Calculated properties

Formula & Symmetry & Case & Method & Remark & Theoretical band gap [eV] & measured \\
\hline
PtAsF & - & nanosheet, +3% uniaxial strain in its plane, at right angles to a shortest lattice vector & HSE06 hybrid DFT & - & 2.67 & - \\
Ba$_{2}$ScTaO$_{6}$ & P4/mmm & - & PW91 & - & 1.06 & Ba2ScTaO6 (Fm-3m): band gap 4.66 eV (powder, diffuse reflectance) \\
Sr$_{2}$PbTiO$_{6}$ & P4mm & - & HSE06 hybrid DFT & - & 1.90 & - \\
β-quartz silica & - & +1.5% biaxial strain in the (10-10) plane & GGA-PBEsol & - & 5.36 & unstrained SiO2 (amorphous, fused silica): band gap 9.0 eV (298 K) \\
BiSbSe$_{3}$ & - & nanosheet & PBE+D3(BJ) & - & 0.62 & - \\
ordered Ba$_{0.5}$Sr$_{0.5}$TiO$_{3}$ & I4mm & +5.4% shear strain between [100] and [001] & r2SCANh & doubtful: the cells may differ in a second way, such as a distortion that only some of them made, so their differences needn't come from the stated change & 3.22 & Ba0.5Sr0.5TiO3 (alloy, Pm-3m): optical gap 3.2 eV (film, spin-coated at 8000 rpm on Si(100), annealed 850 C, reflectance Tauc plot) \\
Zr$_{4}$Nb$_{2}$C$_{3}$N$_{3}$ & P3m1 & - & TPSS & - & 0.00 & - \\
ordered Al$_{0.75}$In$_{0.25}$N & P-43m & at 4.5 GPa & HSE06 hybrid DFT & - & 3.87 & - \\